Task: estimate the r2SCAN+U result for Zn7Ni8CoO16 in R-3m, #166.
Answer: ρ 6.83 g cm⁻³ and E_hull (compound itself excluded from the hull) 55 meV per atom

Q: What does r²SCAN give for the (100) surface of LiSc3Te4 in I4/mmm (remark: on (100), N next to Sc, H to Sc and Te)?
A: The ΔE‡_diss(NH3*, r²SCAN) is 2.05 eV, the r2SCAN NH3(g) dissociative chemisorption barrier is 1.02 eV and the DFT-r2SCAN transition-state energy for bond cleavage in NH3 is 1.018 eV.

Task: estimate the r²SCAN result for Ca3Ni4Ge4N3 in I4/mmm, #139.
Answer: net magnetic moment μ 0.00 μB/atom

Q: What does r2SCAN+rVV10 give for CTe2 in I-42d (no spin)?
A: The ρ is 6.03 g cm⁻³, the energy of cohesion is 3.30 eV per atom and the electronic density of states at the Fermi level N(EF) is 0.063 per eV per atom.

Task: estimate the r²SCAN result for thorium oxide selenide (ThOSe) in P4/nmm, #129.
Answer: mean atomic volume 19.2 Å³/atom
As measured, it has a volume of 19.10 Å³/atom (diffraction).

Task: estimate the r2SCAN+rVV10 result for TlSb in F-43m.
Answer: net magnetic moment μ 0.00 μB/atom

Q: What does r²SCAN give for a (11-22)-oriented surface of CoCuSb2 in P-3m1, #164?
A: The surface formation energy is 0.91 J/m².

Task: estimate the r2SCAN, from the Fermi surface result for Ni3Pt4Ga in I4/mmm, #139.
Answer: mean plasma energy ħω_p 4.63 eV